Calculated properties

MnRuO3 in P-1 by r2SCAN+rVV10 -> max. atomic moment 3.24 μ_B, saturation magnetisation μ_0M_s 0.00 T
Pd2As in Cmc2_1, #36 by r2SCAN -> net magnetic moment μ 0.0 μB/atom
BiGaO3 in Cm, #8 by r2SCAN -> net magnetic moment μ 0.0 μB/atom
Y2Ni8Be9 in R-3m, #166 by r2SCAN -> ΔEf -0.3 eV per atom
YMnAl in Amm2, #38 by r2SCAN -> ΔEf -0.3 eV per atom
HgNiMn2O6 in R-3, #148 by PBE -> calculated smallest direct band-gap energy Eg,dir 0.84 eV
Na2CoO3 in C2/m, #12 by r2SCAN -> density 4.24 g/cm³, atomisation energy per atom 4.03 eV per atom
PdGeS3 in C2/m by r2SCAN+rVV10 -> net magnetic moment μ 0.0 μB/atom
MgVCl4 in P2/m, #10 by r2SCAN linear response, mean field -> Néel temperature in the mean-field approximation (linear response) 516 K
Ra3Sm4O9 in R32, #155 by HSE06 (remark: 4f levels left out) -> calculated band-gap energy 4.2 eV
KCu4(PO4)3 in P-1, #2 by r2SCAN -> volume 12 Å^3/atom [lab value: volume 11.85 Å³/atom (diffraction)]
CrV2N3 in P-62m by PBE -> K0 341 GPa
Ca3RhO6 in R-3c, #167, transition: Néel by r2SCAN linear response, mean field -> Néel temperature in the mean-field approximation (linear response) 100 K
Fe3VS4 in P6_3mc, #186 by r2SCAN+rVV10 -> density 4.88 g/cm³, energy above the convex hull of competing phases 10 meV per atom, atomisation energy per atom 4.73 eV per atom
molybdenum(III) chloride (MoCl3) in R32, #155 by r2SCAN+U+rVV10 -> net magnetic moment μ 0.0 μB/atom
lanthanum copper oxyselenide (LaCuOSe) in P4/nmm, #129 by PBE -> density 6.72 g/cm³, energy above the convex hull of competing phases -23 meV per atom, atomisation energy per atom 5.38 eV per atom
RbLu(SeO4)2 in P-3m1, #164 by r2SCAN -> density 4.15 g/cm³, atomisation energy per atom 4.40 eV per atom
CdTiTeO6 in P312, #149 by r2SCAN -> net magnetic moment μ 0.0 μB/atom
CsSiCl3 in R3m, #160 by HSE06 -> calculated band-gap energy 3.3 eV
Bi2O3 in P4/nmm by optB86b-vdW -> volume 16 Å^3/atom [lab value: Bi2O3 (P-421c): volume 16.88 Å³/atom (diffraction)]
RbAlSiO4 in P63 by r2SCAN+rVV10 -> volume 15 Å^3/atom
ThRhAs in F-43m by r2SCAN -> volume 23 Å^3/atom
LiFeO2 in Pmc21 by r2SCAN+U -> density 3.59 g/cm³, energy above the convex hull of competing phases 14 meV per atom [lab value: LiFeO2 (cubic, Fm-3m): density 4.368 g/cm³ (single crystal)]
La3Ag3As4 in R-3m, #166 by r2SCAN+rVV10 -> ΔEf -1.1 eV per atom
PbCu2O2 in C2/c, #15 by HSE06 -> calculated smallest direct band-gap energy Eg,dir 1.72 eV [lab value: band gap 1.7 eV (powder, optical measurement)]
MgNb2O4 in Pnnm by r2SCAN -> ΔEf -2.8 eV per atom
Cs2HgFe(CN)6 in Fm-3m, #225, spin-restricted by r2SCAN+rVV10 -> volume 19 Å^3/atom
LiMn4As3 in I-4m2, #119 by r2SCAN -> ΔEf -0.5 eV per atom
TlLuS2 in R-3m by PBE -> density 7.22 g/cm³, energy above the convex hull of competing phases -57 meV per atom, atomisation energy per atom 4.53 eV per atom
ReBe16B6 in Fd-3m, #227 by PBEsol -> volume 7 Å^3/atom
magnesium germanium diphosphide (MgGeP2) in Pna2_1, #33 by r2SCAN -> ΔEf -0.4 eV per atom
Na2La2O2I5 in C2/m, #12 by r2SCAN -> ΔEf -2.2 eV per atom